## In4Se3S (space group P3m1), neutral Se vacancy (site 3 of 3), 32-atom cell, from the pure elements
r²SCAN+D3(BJ) results
defect formation energy: 2.63 eV

## HgCuZr4 (space group #123), neutral Cu vacancy, 24-atom cell
PBEsol results
N(E) within ~0.4 eV of EF: 0.855 states/eV per atom

## fct PtFe, neutral Pt vacancy, 32-atom cell
PBEsol results
N(E) within ~0.4 eV of EF: 0.825 states/eV per atom
spin polarization near EF: -38.25 %
total magnetic moment per cell: 51.89 Bohr magnetons
maximum spin magnetic moment on a single atom: 2.906 Bohr magnetons

## GaInSeTe (space group #156), ultrathin sheet, 4 layers
HSE06@PBE results
calculated band gap Eg: 0.84 eV

## (010) AlGa2As2Sb surface (space group #44), 10.3 Å film
LAK results
valence band maximum below the vacuum level: 4.95 eV

## Ca3SrO4 (space group #12)
PBEsol results
length of lattice vector a: 11.40 Å
unit cell dimension b: 3.433 Å
c-axis lattice parameter: 5.966 Å
mass per unit volume: 3.927 g/cm3
mean nearest-neighbour (NN) spacing: 2.382 Å
conventional unit cell angle β: 100.1 degrees

## (110) rutile SnO2 surface, 16.8 Å film
PBEsol results
mean nearest-neighbour (NN) spacing: 2.042 Å
separation of the film's two opposite outermost atomic planes: 16.24 Å
shortest interatomic contact: 1.994 Å

## Th2O2SeS (space group #99)
PBEsol results
average volume per atom: 18.0 A^3/atom

## PdPtSi2 (space group #11)
PBEsol results
calculated band gap Eg: 0.00 eV

## TiVO4 (space group P-421m), (100) surface, 6.9 Å film
PBE+U results
magnetic moment per atom: 0.17 μB per atom

## L12 Pt3Zn (space group Pm-3m)
MACE-MPA-0 (machine-learned potential) results
average volume per atom: 15.1 A^3/atom
measured: volume = 14.75 Å³/atom (diffraction)

## Zr2TiHfO8 (space group #121), neutral Ti antisite on the Zr site, 48-atom cell, from the pure elements
r²SCAN+rVV10 results
defect formation energy: 1.52 eV

## (101) Fe2B surface (space group #140), 6.4 Å film
PBEsol results
magnetic moment per atom: 1.33 μB per atom

## In8PSb7 (space group #1), neutral Sb vacancy (site 5 of 7), 32-atom cell
PBEsol results
mean outward NN displacement Δr around the defect: -0.285 Å
largest displacement magnitude among host-lattice atoms: 1.264 Å

## (110) B2 TiCo surface (space group #221), 4.2 Å film
PBE results
E_vac − EF: 4.02 eV

## Y2AsPO8 (space group #119)
PBE results
mass per unit volume: 4.409 g/cm3
mean nearest-neighbour (NN) spacing: 1.751 Å
length of lattice vector a: 7.069 Å
c-axis lattice parameter: 6.205 Å
mean separation ⟨d⟩ between arsenic and its 4 closest neighbors: 1.712 Å
mean separation ⟨d⟩ between phosphorus and its 4 closest neighbors: 1.561 Å